monoclinic Ca₃AsF₃ (P2₁/m, monoclinic)
functional: GGA-PBEsol
enthalpy of formation: -2.82 eV/atom

rhombohedral SrNiZn₂ (R3m, rhombohedral)
functional: GGA-PBEsol
compression modulus: 58 GPa

La2YC3O9F3 (Amm2)
functional: GGA-PBEsol
ω_max(Γ) of the simulation cell: 1459 cm^-1

Zr2AuCu (I4/mmm)
functional: LDA
density of states within about 0.2 eV of the Fermi energy: 0.965 states/eV per atom
average v_F: 5.078 10⁵ m/s

Hf2HgI2Br2 (C2/m)
functional: HISS
cell volume per atom: 34.1 Å^3/atom

Sr4CaTe5 (I4/mmm)
functional: r²SCAN+SOC
calculated direct band gap: 1.909 eV

trigonal Ta₄NbWC₃ (P3m1, trigonal)
functional: GGA-PBEsol
elastic tensor component C44: 131.9 GPa
ν_H: 0.271
speed of sound (longitudinal, polycrystalline): 5.765 km s⁻¹
transverse elastic wave velocity in the polycrystal: 3.233 km s⁻¹
Debye temperature from elastic wave velocities: 450.9 K

Fr2Na3I5 (C2/m)
functional: r²SCAN
calculated energy gap: 3.97 eV

rhombohedral SnGeBi₂Se₅ (R3m, rhombohedral)
functional: rVV10
G_Hill: 12.05 GPa
VRH-averaged elastic modulus E: 32.34 GPa
elastic tensor component C11: 64.22 GPa
elastic tensor component C12: 28.32 GPa
elastic tensor component C13: 22.50 GPa
elastic tensor component C33: 40.92 GPa

rhombohedral Nb₂Fe₃Co (R3̄m, rhombohedral)
functional: HSE
remark: doubtful
elastic tensor component C44: 104.1 GPa
ν_H: 0.311
speed of sound (longitudinal, polycrystalline): 5.488 km s⁻¹
transverse elastic wave velocity in the polycrystal: 2.872 km s⁻¹
Debye temperature from elastic wave velocities: 394.5 K

tetragonal cadmium diarsenide (I4₁22, tetragonal), +1.6% uniaxial strain along [001]
functional: HSE
lowest q = 0 optical phonon frequency ν_opt (minus sign if imaginary): 53.61 cm^-1

trigonal Y₂Zn₆Mg (P3̄m1, trigonal)
functional: GGA-PBEsol
enthalpy of formation: -0.27 eV/atom

trigonal Ga₂Al₂AsBi₃ (P3m1, trigonal), on the lattice of Ga2Al2AsSb3
functional: rev-vdW-DF2
density of states within about 0.2 eV of the Fermi energy: 0.073 states/eV per atom

tetragonal Cu₂HgSiS₄ (I4̄2m, tetragonal)
functional: PET-MAD-S 1.6 (machine-learned potential)
cell volume per atom: 19.2 Å^3/atom

tetragonal Cs₂ThBrCl₄I (I4mm, tetragonal)
functional: GGA-PBEsol
mean high-frequency relative permittivity: 3.058
long-wavelength index of refraction (isotropic average): 1.749
signed birefringence (n_ε − n_ω): 0.041

Gd2Ni2Si5Ge (Amm2)
functional: HSE03
magnetization M: 1.41 μB/atom

PbSn4SeTe4 (I4mm)
functional: PET-OMAD-S (machine-learned potential)
cell volume per atom: 30.6 Å^3/atom

trigonal HfSnSe₂Te₂ (P3̄m1, trigonal), -2.4% uniaxial strain along [0001]
functional: rVV10
cell volume per atom: 28.7 Å^3/atom

beta-moly disilicide (P6₂22, hexagonal)
functional: r²SCAN
remark: without LO-TO splitting
highest optical phonon frequency at Γ: 418 cm^-1
lab value: MoSi2 (I4/mmm): highest zone-centre phonon 440 cm⁻¹ (Raman scattering)

CaNiPd (Imma)
functional: MS-PBEl
remark: doubtful: it includes the strain energy of another functional's geometry
enthalpy of formation: -0.37 eV/atom

tetragonal CaAc₂O₄ (I4/mmm, tetragonal)
functional: LDA
cell volume per atom: 16.2 Å^3/atom

monoclinic Ta₂Nb₂Pt (Cm, monoclinic)
functional: PET-OMat-S (machine-learned potential)
cell volume per atom: 17.7 Å^3/atom

Ca2Ir2ZnSi (P4mm)
functional: r²SCAN
volumetric mass density: 7.508 g/cm3
average nearest-neighbor distance: 2.626 Å
lattice parameter a: 4.233 Å
c: 6.887 Å
⟨d⟩ from the Zn site to its 4 NNs: 2.564 Å

rhombohedral CaAgTeI (R3̄m, rhombohedral)
functional: PET-OMat-S+D3(BJ) (machine-learned potential)
cell volume per atom: 31.4 Å^3/atom

cubic ordered Mg₀.₂₅Hg₀.₇₅Te (P4̄3m, cubic)
functional: WC
cell volume per atom: 34.6 Å^3/atom

chalcopyrite LiInTe2 (I-42d), +0.8% biaxial strain in the (110) plane
functional: B1WC
calculated direct band gap: 2.229 eV
lab value: unstrained LiInTe2 (chalcopyrite, I-42d): band gap 1.46 eV

GaAl4As5 (I-4m2)
functional: r²SCAN
calculated energy gap: 1.79 eV

tetragonal LuMnNiGe₂ (I4̄m2, tetragonal)
functional: PBEsol+DMFT
highest long-lived on-site d-electron moment in the paramagnetic (PM) phase: 2.057 Bohr magnetons
largest instantaneous d-shell moment m_inst: 2.670 Bohr magnetons

rhombohedral Ba₂AsI (R3̄m, rhombohedral)
functional: r²SCAN
volumetric mass density: 4.687 g/cm3
average nearest-neighbor distance: 3.383 Å
lattice parameter a: 4.841 Å
c: 24.95 Å
⟨d⟩ from the As site to its 6 NNs: 3.268 Å

monoclinic Ca₅B₃O₉F (Cm, monoclinic), at 4 GPa
functional: GGA-PBEsol
calculated direct band gap: 4.488 eV

GeAsSe (Pnna), -3% biaxial strain in the (001) plane
functional: r²SCAN+D3(BJ)
lowest q = 0 optical phonon frequency ν_opt (minus sign if imaginary): 24.11 cm^-1

orthorhombic hafnium dioxide (Pbcn, orthorhombic)
functional: HSE
calculated energy gap: 6.42 eV
lab value: HfO2 (phase not stated): band gap 5.9 eV